DFT results

We ran DFT (r2SCAN) on trigonal TiNb₂CN₂ in P3m1 (+1.2% axial strain in the [11-20] direction) and found that its mean transverse strain is -0.378 %.
When ScAlN2 in R-3m is calculated with PET-MAD-S 1.6+D3(BJ) (machine-learned potential), the energy of formation is -1.88 eV per atom.
When monoclinic Ni₅Ge₃ in C2/c (P = 20 GPa) is calculated with DFT (PBEsol), the lattice constant a is 10.37 Å, the lattice constant b is 6.474 Å, the lattice constant c is 6.081 Å, the density is 9.671 g/cm³, the mean distance to the nearest neighbour is 2.306 Å and the shortest distance from Ge to its first shell of neighbours is 2.280 Å.
When trigonal InGaSe₂ in P-3m1 is calculated with DFT-LDA, the energy of formation is -0.50 eV per atom.
When MnSO4 in Cmcm (spins alternating (001) planes) is calculated with mBJ, the net moment is 0.00 μB per atom.
When high-temperature clinoenstatite (MgSiO3) in C2/c (+1.5% biaxial strain in the (001) plane) is calculated with DFT (PBE), the longest distance from Si to its first shell of neighbours is 1.681 Å and the strain normal to the (001) plane is -0.888 %.
When Pt2GeSi in Pmma is calculated with PET-OMAD-S (machine-learned potential), the volume is 15.1 Å³ per atom.
We ran DFT-LDA on triclinic CuFeV₄O₁₂ in P-1 (-0.5% axial strain in the [100] direction) and found that its largest spin moment on one atom is 3.385 μB, its energy relative to the unstrained cell is 0.029 meV/atom and its uniaxial stress, positive in tension is -0.237 GPa.
We ran DFT (PBE) on KO4Cl in I41/a (remark: doubtful) and found that its hole mass (harmonic mean over directions) is 5.091 m_e.
We ran DFT (PBE) on cubic LiRuZn₂ in Fm-3m and found that its volume is 13.7 Å³ per atom.
We ran DFT (PBEsol) on trigonal Na₂CoNiO₄ in P-3m1 and found that its energy of formation is -1.28 eV per atom.
In experiments on Ba2CaMoO6 (Fm-3m), the highest zone-centre phonon is 802 cm⁻¹ (powder, Raman). We ran PBE+U on double perovskite Ba₂CaMoO₆ (remark: without LO-TO splitting) and found that its top optical phonon is 766 cm⁻¹.
We ran rev-vdW-DF2 on monoclinic PbCdSe₂ in Cm and found that its energy of formation is -0.40 eV per atom.
When rhombohedral InAlO₃ in R3m (+0.8% axial strain in the [0001] direction) is calculated with DFT-LDA, the energy relative to the unstrained cell is 0.573 meV/atom and the uniaxial stress, positive in tension is 2.150 GPa.
When Ga5AlSb6 in C222 (-1.5% biaxial strain in the (001) plane) is calculated with PET-MAD-S 1.6 (machine-learned potential), the energy relative to the unstrained cell is 2.915 meV/atom and the mean in-plane stress, positive in tension is -1.125 GPa.
When monoclinic WMo₃S₆Se₂ in Cm is calculated with DFT-LDA (remark: doubtful), the mean electron mass is 0.52 electron masses.